Computed values

tetragonal ZnGaAlSe4 (I-4, no. 82), P = 1 GPa by DFT-PBEsol -> calculated smallest direct gap 1.923 eV
orthorhombic W2MoO9 (Cmmm, no. 65), -0.75% [010] uniaxial strain by HSE06@PBE -> calculated smallest direct gap 2.612 eV
ScGa2AlN4 (P3m1), at 4 GPa by DFT-HSE06 -> calculated smallest direct gap 3.726 eV
B4 zinc oxide, +2% [1-100] uniaxial strain by r²SCAN+D3(BJ)-ATM -> calculated smallest direct gap 1.220 eV [measured: unstrained ZnO (P63mc): band gap 3.3 eV (298 K)]
tetragonal Pb5S4Se (I4/mmm, no. 139) by rSCAN -> calculated smallest direct gap 0.604 eV
cubic cadmium fluoride, P = 12 GPa by PBE+D3 -> calculated smallest direct gap 3.731 eV [measured: CdF2 (Fm-3m) at ambient pressure: smallest direct gap 8.7 eV]
orthorhombic AuHO (Aem2, no. 39), biaxial ε∥ = -2.4%, (100) plane by PBE+D3(BJ) -> calculated smallest direct gap 0.304 eV
cubic tungsten trioxide by rVV10 -> calculated smallest direct gap 1.666 eV [measured: WO3 (P21/c): smallest direct gap 3.5 eV (direct optical gap, photoelectrochemical)]
ZrSn3S4Se4 (P3m1) by HSEsol -> calculated smallest direct gap 1.535 eV
tetragonal InGaAl2Sb4 (P-4m2, no. 115) by DFT-r2SCAN -> calculated smallest direct gap 0.858 eV
monoclinic CaPbHfTiO6 (Pm, no. 6), P = 3 GPa by DFT-HSE06 (remark: doubtful: the cells may differ in a second way, such as a distortion that only some of them made, so their differences needn't come from the stated change) -> calculated smallest direct gap 4.470 eV
tetragonal HfZr2SnSe8 (I-4, no. 82) by HSE06@PBE -> calculated smallest direct gap 1.593 eV